{"formula": "KMnO4", "sg": "P-4, no. 81", "xc": "DFT (PBE)", "average volume per atom [Å³/atom]": 18, "experiment": "KMnO4 (Pnma): volume = 16.20 Å³/atom (diffraction)"}